{"formula": "MoCuAl2", "sg": "P4/mmm", "xc": "PET-OMat-S (machine-learned potential)", "remark": "without LO-TO splitting", "top optical phonon [cm-1]": 359}
{"formula": "Li₂GeI₄", "sg": "C2/m, no. 12", "xc": "HSE06", "computed smallest direct gap [eV]": 2.817}
{"formula": "Ag₃Na₃Sb₂", "sg": "R3̄m, no. 166", "xc": "r2SCAN", "remark": "without LO-TO splitting", "top optical phonon [cm-1]": 219}
{"formula": "NbHfCa₂N₄", "sg": "P2/m, no. 10", "xc": "MACE-MPA-0 (machine-learned potential)", "shear modulus (Hill average) [GPa]": 116.6, "Young's modulus (Hill average) [GPa]": 284.0, "Poisson's ratio (Hill average)": 0.217, "longitudinal speed of sound in a polycrystal [km/s]": 6.979, "transverse speed of sound in a polycrystal [km/s]": 4.194, "elastic Debye temperature [K]": 591.0}
{"formula": "ZnMgGeS₄", "sg": "I4̄, no. 82", "xc": "PBEsol", "hole mass (harmonic mean over directions) [m_e]": 0.562, "shear modulus (Hill average) [GPa]": 22.92, "Young's modulus (Hill average) [GPa]": 57.81, "elastic constant C11 [GPa]": 60.34, "elastic constant C12 [GPa]": 32.38}
{"formula": "Co₃YB₂", "sg": "P6/mmm, no. 191", "xc": "PET-OMat-S (machine-learned potential)", "lowest optical phonon at the zone centre (negative if imaginary) [cm⁻¹]": 161.4}
{"formula": "BaSWO₆", "sg": "P3, no. 143", "xc": "SevenNet-0 (machine-learned potential)", "remark": "doubtful: it relaxed to a cell whose proportions differ from the given one's by over 8%", "lowest optical phonon at the zone centre (negative if imaginary) [cm⁻¹]": 44.05}
{"formula": "Al₆TeO₁₂", "sg": "R3̄, no. 148", "xc": "HSE06", "mean electron mass [m_e]": 0.52}
{"formula": "zirconium mononitride", "sg": "P6̄2m, no. 189", "case": "-1.2% biaxial strain parallel to (0001)", "xc": "r2SCAN", "remark": "without LO-TO splitting", "top optical phonon [cm-1]": 711}
{"formula": "Sc₂PN", "sg": "P4/mmm, no. 123", "xc": "HISS", "volume [Å³/atom]": 15.1}
{"formula": "AlNiRuTa", "sg": "F4̄3m, no. 216", "xc": "r2SCAN", "mean Fermi velocity [10⁵ m/s]": 3.397}
{"formula": "AuCuBa₂O₄", "sg": "P4/mmm, no. 123", "xc": "PBEsol", "volume [Å³/atom]": 16.5}
{"formula": "Al₆As₅Sb", "sg": "P3m1, no. 156", "case": "-3% biaxial strain parallel to (0001)", "xc": "PET-OMat-S+D3(BJ) (machine-learned potential)", "energy relative to the unstrained cell [meV/atom]": 20.17, "mean in-plane stress, positive in tension [GPa]": -4.682}
{"formula": "NbTiGe", "sg": "P6̄2m, no. 189", "xc": "MS2", "energy of formation [eV/atom]": -0.64}
{"formula": "Ta2V2Si4SbP3", "sg": "I4mm", "xc": "LAK", "remark": "doubtful: it includes the strain energy of another functional's geometry", "energy of formation [eV/atom]": -0.31}
{"formula": "ZnAg₂Ba", "sg": "R3̄m, no. 166", "xc": "r2SCAN", "phonon-limited resistivity at 300 K [μΩ cm]": 22.8}
{"formula": "chalcopyrite cadmium germanium phosphide", "xc": "TM", "volume [Å³/atom]": 22.2, "experiment": "volume = 22.15 Å³/atom (diffraction)"}
{"formula": "CuSr₂Si", "sg": "Amm2, no. 38", "xc": "rev-vdW-DF2", "volume [Å³/atom]": 28.0}
{"formula": "NiFeHfSi₂", "sg": "I4̄m2, no. 119", "case": "uniaxially strained by -2.4% along [001]", "xc": "r2SCAN", "density of states within about 0.2 eV of the Fermi level [states/eV per atom]": 0.538, "energy relative to the unstrained cell [meV/atom]": 7.017, "uniaxial stress, positive in tension [GPa]": -6.541}
{"formula": "InZrHf", "sg": "P6₃/mmc, no. 194", "xc": "LDA", "volume [Å³/atom]": 20.5}
{"formula": "Cd₂Y", "sg": "P6/mmm, no. 191", "xc": "MS2", "volume [Å³/atom]": 23.7, "experiment": "Cd2Y (P-3m1): volume = 24.09 Å³/atom (diffraction)"}
{"formula": "GaAl4P2As3", "sg": "R3m", "xc": "PBEsol", "mean electron mass [m_e]": 0.33}
{"formula": "ZnNiPdCa₂", "sg": "Imm2, no. 44", "xc": "vdW-DF-cx", "computed band gap [eV]": 0.00}
{"formula": "magnesium cyanamide", "sg": "R3̄m, no. 166", "case": "+2% biaxial strain in (0001), no Poisson relaxation", "xc": "r2SCAN", "computed band gap [eV]": 4.40}